compound	space group	case	method	remark	result	measured
W6PtRh	P4/mmm	-1% uniaxial strain along [001]	PET-OMat-S (machine-learned potential)	-	mean atomic volume 15.7 Å³ per atom	-
ScNi2B2C	I4/mmm	-	DFT (r2SCAN)	-	theoretical bandgap 0.00 eV	band gap 0 eV (a metal, no gap)
AuCu3	I4/mmm	+1.5% uniaxial strain along [001]	DFT (r2SCAN)	-	density of electronic states g(E) within roughly 0.2 eV on either side of the Fermi level 0.271 states/eV per atom; mean Fermi velocity ⟨vF⟩ 10.92 10⁵ m/s; total energy per atom referenced to zero strain 0.798 meV/atom; uniaxial normal stress (compression negative) 1.292 GPa	-
BaRu2GeP	I4mm	-	PBEsol+DMFT	-	largest persistent d-electron local moment in the paramagnet 0.093 μ_B; largest instantaneous d-shell moment m_inst 1.439 μ_B; ratio of the quasiparticle effective mass to the band mass 1.114	-
K2NbVS4	P-6m2	-	SevenNet-0 (machine-learned potential)	-	arithmetic mean of the Voigt and Reuss shear moduli 33.39 GPa; VRH Young's modulus 83.82 GPa; single-crystal elastic constant C11 97.32 GPa; single-crystal elastic constant C12 40.18 GPa; single-crystal elastic constant C13 24.83 GPa; single-crystal elastic constant C33 141.7 GPa	-
VSn2	Fddd	-	DFT (r2SCAN)	-	crystallographic density Dx 7.920 g/cm^3; mean distance to the closest neighbouring atom 2.775 angstrom; a-axis length 5.508 angstrom; unit-cell parameter b 9.410 angstrom; c-axis lattice parameter 18.66 angstrom; minimum distance from Sn to any other atom 2.780 angstrom	a = 5.485, b = 9.488, c = 18.667 Å (diffraction, on the paper's own axes)
MgCdSn2O4	Pmm2	-	DFT-LDA	doubtful	me* 1.12 m₀	-
CsRb2MnO4	I-42m	1 GPa	rMS-RPBEl	-	max. atomic spin moment ms 1.632 μ_B	-
VS3	P-1	sheared by +1.5% between the [100] and [010] axes	rVV10	-	density of electronic states g(E) within roughly 0.4 eV on either side of the Fermi level 0.300 states/eV per atom; max. atomic spin moment ms 0.923 μ_B; total energy per atom referenced to zero strain 0.386 meV/atom; τ 0.427 GPa	-
Mg5Ni6Al	Immm	lattice fixed to that of Mg5Pt6Al	AM05	-	theoretical bandgap 0.00 eV	-
RhAu	I4_1/amd	lattice fixed to that of RhNi	DFT-LDA	-	density of electronic states g(E) within roughly 0.2 eV on either side of the Fermi level 1.399 states/eV per atom; mean Fermi velocity ⟨vF⟩ 3.159 10⁵ m/s	-
TiMnRh2	P4/mmm	-	MACE-MPA-0 (machine-learned potential)	not the ground state	single-crystal elastic constant C44 102.7 GPa; ν (Hill average) 0.365; longitudinal wave speed cL in a polycrystal 5.489 km s⁻¹; speed of sound (shear waves, polycrystal) 2.528 km s⁻¹; ΘD (elastic) 348.4 K	-
SrNb2O5	Cmmm	-	DFT (PBEsol)	-	mean atomic volume 12.2 Å³ per atom	-
K2MgH4	I4/mmm	-	DFT (PBEsol)	-	arithmetic mean of the Voigt and Reuss shear moduli 18.53 GPa; VRH Young's modulus 44.40 GPa; single-crystal elastic constant C11 52.30 GPa; single-crystal elastic constant C12 13.55 GPa; single-crystal elastic constant C13 11.49 GPa	-
Ba3Au2P4	C2/m	-	PET-OMat-S (machine-learned potential)	-	arithmetic mean of the Voigt and Reuss shear moduli 30.76 GPa; VRH Young's modulus 78.00 GPa; ν (Hill average) 0.268; longitudinal wave speed cL in a polycrystal 3.811 km s⁻¹; speed of sound (shear waves, polycrystal) 2.146 km s⁻¹; ΘD (elastic) 240.9 K	-
C4H12Br4CuN2	C2/c	12 GPa	HISS	-	max. atomic spin moment ms 0.555 μ_B	-
Sr4BaS5	I4/m	-	DFT (PBEsol)	-	hole effective mass (harmonic mean over directions) 0.513 m₀	-
VNO2F6	Cmmm	2 GPa	HSE06+D3	-	theoretical minimum direct band gap 5.103 eV	-
C16H10ZnN4O2	P-1	-	r2SCAN+D3(BJ)	-	hole effective mass (harmonic mean over directions) 2.394 m₀	-
L12 Ni3Sn	Pm-3m	(001)-plane biaxial strain: +1%	optB88-vdW	doubtful: the average over energy may be far from the value at the Fermi level itself, and can even change the other way	density of electronic states g(E) within roughly 0.2 eV on either side of the Fermi level 0.731 states/eV per atom	-
Ga4AsSb3	I-42m	-	revTPSS	-	ΔHf -0.14 eV/atom	-
Mo6SnSi	P4/mmm	-	DFT (PBEsol)	-	single-crystal elastic constant C33 298.1 GPa; single-crystal elastic constant C44 101.1 GPa; ν (Hill average) 0.390; longitudinal wave speed cL in a polycrystal 5.701 km s⁻¹; speed of sound (shear waves, polycrystal) 2.419 km s⁻¹; ΘD (elastic) 327.2 K	-
CoZnAl2	Cmcm	-	MACE-MPA-0 (machine-learned potential)	-	mean atomic volume 13.8 Å³ per atom	-
CdHg3ZnSe5	Imm2	-	hybrid DFT (HSE06)	-	theoretical bandgap 0.53 eV	-